DFT results

GW (G0W0 from PBEsol) gives pyrite-type F2Mg a calculated energy band gap of 11.19 eV. When F2Mg (P42/mnm) is measured, the band gap is 12.4 eV (reflectance). GW (G0W0 from PBE) gives ordered In0.5Ga0.5N (P3m1) a calculated energy band gap of 0.79 eV. Experimentally, In0.5Ga0.5N (alloy, wurtzite, P63mc) has a band gap of 1.75 eV (film, 295 K, optical absorption). DFT-PBE predicts that GeSiO4 (Cc) (+0.8% biaxial strain in the (001) plane) has a calculated energy band gap of 4.13 eV. HSE06@PBE gives O5PbSe2 (P21/c) (uniaxial strain ∥ [010]: -1.5%) a calculated energy band gap of 4.46 eV. DFT-PBEsol gives AgCo2CuNb2 (Pmma) a calculated energy band gap of 0.00 eV. GW (G0W0 from PBEsol) predicts that GeN2OSi (P21) (under biaxial strain of -0.75% in the (100) plane) has a calculated energy band gap of 5.79 eV. DFT-PBEsol predicts that CuAu-ordered InGaSb2 (P-4m2) (-4.5% biaxial strain in the (110) plane, other dimensions held) has a calculated energy band gap of 0.00 eV. Experiment gives unstrained Ga0.5In0.5Sb (alloy, F-43m) a band gap of 0.43 eV. GW (G0W0 from PBE) gives FeSTe (Pmn21) (under +4.5% shear between [001] and [100]) a calculated energy band gap of 0.69 eV. PBE0 predicts that NiAs-type MnSe has a calculated energy band gap of 2.50 eV. Measurements on MnSe (NaCl type, Fm-3m) find a band gap of 2.5 eV. HSE06@PBE predicts that AlGaIn2S6 (P-6m2) has a calculated energy band gap of 1.02 eV. DFT-r2SCAN gives ordered Sn1.5Si0.5C (P3m1) (pressure: 0.5 GPa) a calculated energy band gap of 0.00 eV. RPBE gives B5CIn3 (Amm2) a calculated energy band gap of 0.00 eV. GW (G0W0 from PBE) predicts that tetragonal PbTiO3 (P4mm) (+1.5% uniaxial strain along [110]) has a calculated energy band gap of 3.77 eV. HSE06@PBE gives AlGaIn2SSe3 (P3m1) (uniaxial strain ∥ [1-100]: -0.8%) a calculated energy band gap of 1.38 eV. HSE06@PBE predicts that Li8O6Pb (R-3) (pressure: 2.5 GPa) has a calculated energy band gap of 4.24 eV. r2SCAN0 predicts that HgPb2STe2 (P3m1) (at the lattice parameters of Cd2HgSTe2) (remark: doubtful: the step to a band edge, which was taken from another method's bands, may not hold here) has a calculated energy band gap of 0.94 eV.